Computed values

Calculations on TaAg5 in C2/m with PBEsol yield an E_form of 0.18 eV/atom.
Calculations on Hf5MnRh4 in P4/mmm with PBEsol yield an E_form of -0.72 eV/atom.
Calculations on GeSn10C3 in R3m with rev-vdW-DF2 yield an E_form of 0.52 eV/atom.
With optB86b-vdW, we obtain for LaGaH6 in R-3m an E_form of -0.15 eV/atom.
With BEEF-vdW, we obtain for AgAuBi8 in C222 an E_form of 0.07 eV/atom.
With SevenNet-0+D3(BJ) (machine-learned potential), we obtain for C₆H₄BClF₃PO₂ in #15 an E_form of -0.73 eV/atom.
Calculations on Bi₂YbO₄I in #123 with PBEsol yield an E_form of -1.74 eV/atom.
With PBEsol, we obtain for Ir₃MnLa₂P₄ in #115 an E_form of -1.05 eV/atom.
Calculations on Cd3Al2S5Se in R3 with LDA (remark: doubtful: it includes the strain energy of another functional's geometry) yield an E_form of -0.88 eV/atom.
With WC, we obtain for Zr2PdAuGa4 in Amm2 (remark: doubtful: it includes the strain energy of another functional's geometry) an E_form of -0.60 eV/atom.
With PBEsol, we obtain for RuScSrBaO₆ in #216 (remark: not the ground state) an E_form of -2.56 eV/atom.
With PET-OMat-S (machine-learned potential), we obtain for CrV₄Te₄ in #87 an E_form of -0.27 eV/atom.
Calculations on Ni₃PdGeSi₃ in #146 with vdW-DF-cx (remark: doubtful: it includes the strain energy of another functional's geometry) yield an E_form of -0.32 eV/atom.
Calculations on TaPtS4 in P2/m with r2SCAN+D3(BJ) yield an E_form of -0.77 eV/atom.
Calculations on ZrTiSn2Se2 in P4mm with PET-MAD-S 1.6 (machine-learned potential) yield an E_form of -0.77 eV/atom.
With r2SCAN, we obtain for Mg₃BaO₄ in #65 an E_form of -2.55 eV/atom.
Calculations on LuCuP2 in P4/nmm with PBEsol yield an E_form of -0.91 eV/atom.
With PET-MAD-S 1.6 (machine-learned potential), we obtain for Rb2Se5 in C2/m an E_form of -0.71 eV/atom.
With r2SCAN+D3(BJ), we obtain for SiF2O3S2 in P3121 an E_form of -1.48 eV/atom.
With SevenNet-l3i5 (machine-learned potential), we obtain for Sn₂V in #70 an E_form of -0.06 eV/atom.
Calculations on InTa₂Se₂S₂ in #9 (Cc order with 71% unlike pairs) with r2SCAN yield an E_form of -0.97 eV/atom.
Calculations on Au₆PtCoMn in #8 with PBEsol yield an E_form of 0.05 eV/atom.
With SCAN+rVV10, we obtain for potassium tetrachloroaurate (KAuCl₄) in #15 (remark: doubtful: it includes the strain energy of another functional's geometry) an E_form of -1.17 eV/atom. As measured, KAuCl4 (P21/c) has a formation enthalpy of -609 kJ/mol (isoperibol solution calorimetry).
With TM, we obtain for Zr₆GeBi₂ in #190 (remark: doubtful: it includes the strain energy of another functional's geometry) an E_form of -0.50 eV/atom.
Calculations on MgSnCd₃Se₅ in #160 with r2SCAN yield an E_form of -0.75 eV/atom.
Calculations on Hf2NbSi2Ge in Cmmm with PET-MAD-S 1.6 (machine-learned potential) yield an E_form of -0.37 eV/atom.
Calculations on Mg₂Hf₂C in #166 with r2SCAN yield an E_form of -0.41 eV/atom.
With SOGGA11, we obtain for AlZnCu₄ in #2 (remark: doubtful: it includes the strain energy of another functional's geometry) an E_form of -0.07 eV/atom.
Calculations on TiZnP₂O₈ in #12 with PBEsol yield an E_form of -2.39 eV/atom.
Calculations on InSbTe₂ in #12 with WC (remark: doubtful: it includes the strain energy of another functional's geometry) yield an E_form of -0.06 eV/atom.
Calculations on Ag8Al in C2/m with BLYP (remark: doubtful: it includes the strain energy of another functional's geometry) yield an E_form of 0.05 eV/atom.
Calculations on Sc₄SbTeSeS in #10 with HSE06 (remark: doubtful: it includes the strain energy of another functional's geometry) yield an E_form of -1.55 eV/atom.